NbSnS₂Se₂ (P-6m2) | r²SCAN+D3(BJ) | volume per atom 22.1 Å³/atom
NaAlO₂ (sodium aluminum oxide) (I-42d) | rVV10 | volume per atom 12.5 Å³/atom
Rh-Cu-Al compound Rh₂CuAl₃ (P3m1) | rMS-RPBEl | volume per atom 14.2 Å³/atom
Pt-Cu-Al compound Pt₂CuAl (P4/mmm) | r²SCAN+rVV10 | volume per atom 13.6 Å³/atom
Sc-Ag-Ga compound Sc₂AgGa₃ (Pmm2), 4 GPa | DFT-HSE06 | volume per atom 17.4 Å³/atom
Cs-Rb-Mg-Bi compound CsRbMg₂Bi₂ (P4mm) | DFT-r2SCAN | volume per atom 37.6 Å³/atom
ZrS2 (R-3m) | rev-vdW-DF2 | volume per atom 22.8 Å³/atom
Nb₃Mo₂WB₆ (niobium molybdenum tungsten boride) (C2) | MACE-MPA-0 (machine-learned potential) | volume per atom 11.0 Å³/atom
In₄GaP₃Sb₂ (R3m), -0.8% isotropic strain within the (11-20) plane | PET-OMAD-S (machine-learned potential) | volume per atom 27.5 Å³/atom
CuAg₂O (copper silver oxide) (C2/m) | MACE-MPA-0 (machine-learned potential) | volume per atom 14.1 Å³/atom
WVC2 (P-6) | HSE03 | volume per atom 10.4 Å³/atom
Ba₃Zn₂Sb₄ (barium zinc antimonide) (C2/m) | SCAN+rVV10 | volume per atom 32.9 Å³/atom
BaLiMg2 (P4/mmm) | DFT-r2SCAN | volume per atom 33.2 Å³/atom
anatase TiO₂ (I4₁/amd) | DFT-HSE06 | volume per atom 11.3 Å³/atom; vs measured: volume 11.36 Å³/atom (diffraction)
CaZn2Si2 (I4/mmm) | PET-MAD-S 1.6 (machine-learned potential) | volume per atom 17.8 Å³/atom
InGeS (R-3m) | rVV10 | volume per atom 26.6 Å³/atom